Simulation summary

crystal, symmetry, system, measured, method, remark, highest Γ-point phonon frequency [cm^-1]
InBNP, P6̄m2, -, -, rev-vdW-DF2, without LO-TO splitting, 462
carbon (C), Fd3̄m, +1.5% biaxial strain in the (001) plane, "unstrained C (diamond, Fd-3m): highest zone-centre phonon = 1332 cm⁻¹ (single crystal, Raman)", CHGNet 0.3.0+D3(BJ) (machine-learned potential), without LO-TO splitting, 1011
PbMg, Pmma, +3% biaxial strain in the (001) plane, -, DFT (PBEsol), without LO-TO splitting, 182
rock-salt LaP, Fm-3m, +1.2% biaxial strain in the (001) plane, -, DFT (PBE), without LO-TO splitting, 167
TiHfS₄, P3̄m1, -, -, PBE+D3(BJ), without LO-TO splitting, 358
As₃GaN₄, P3m1, -, -, SevenNet-l3i5 (machine-learned potential), without LO-TO splitting, 667
SnSiO₄, Fmmm, -, -, MACE-MPA-0 (machine-learned potential), without LO-TO splitting, 1069
AlZn₂V, P4/mmm, "-3% biaxial strain in the (100) plane, other dimensions held", -, PET-MAD-S 1.6 (machine-learned potential), without LO-TO splitting, 384
Ti₂SnBa₃O₉, Cmmm, -, -, MACE-MPA-0+D3(BJ) (machine-learned potential), without LO-TO splitting, 717
Ga₃InN₃As, P3m1, -, -, GFN1-xTB (tight binding), without LO-TO splitting, 474
dhcp silver, -, -, -, PET-OMat-S (machine-learned potential), without LO-TO splitting, 158
VSe2, P-3m1, -, -, DFT-LDA, not the ground state; without LO-TO splitting, 365
ruthenium (Ru), -, -1.2% biaxial strain in the (11-20) plane, -, DFT (r2SCAN), without LO-TO splitting, 284
Ge₃Sn, P3m1, -, -, PET-OMAD-S (machine-learned potential), without LO-TO splitting, 262
GeGaSbSe4, I-4m2, -, -, MACE-MPA-0 (machine-learned potential), without LO-TO splitting, 149
wurtzite AlSb, P63mc, "+1% biaxial strain in the (11-20) plane, other dimensions held", unstrained AlSb (F-43m): highest zone-centre phonon = 319 cm⁻¹ (infrared reststrahlen reflectivity), DFT (PBEsol), without LO-TO splitting, 311
MnHgTe₂, P4̄m2, -, -, PET-OMat-S (machine-learned potential), not the ground state; without LO-TO splitting, 179
antifluorite rubidium selenide, Fm3̄m, +2.4% biaxial strain in the (110) plane, -, DFT (PBE), without LO-TO splitting, 92
hafnium germanate (HfGeO₄), I4̄m2, -, -, WC, without LO-TO splitting, 739
Al₃GaP₂As₂, Pm, +2.4% uniaxial strain along [001], -, DFT (PBEsol), without LO-TO splitting, 406
1T-MnLi₂O₂, -, "+1.5% uniaxial strain along [0001], other dimensions held", -, rigid-ion Morse (force field), without LO-TO splitting, 621
TiTlCsCl₆, P3m1, -, -, DFT (PBEsol), without LO-TO splitting, 329
K5NaSe3, P-62m, -, -, SevenNet-l3i5 (machine-learned potential), without LO-TO splitting, 204
B2 cobalt aluminide, -, -, -, DFT (PBEsol), without LO-TO splitting, 341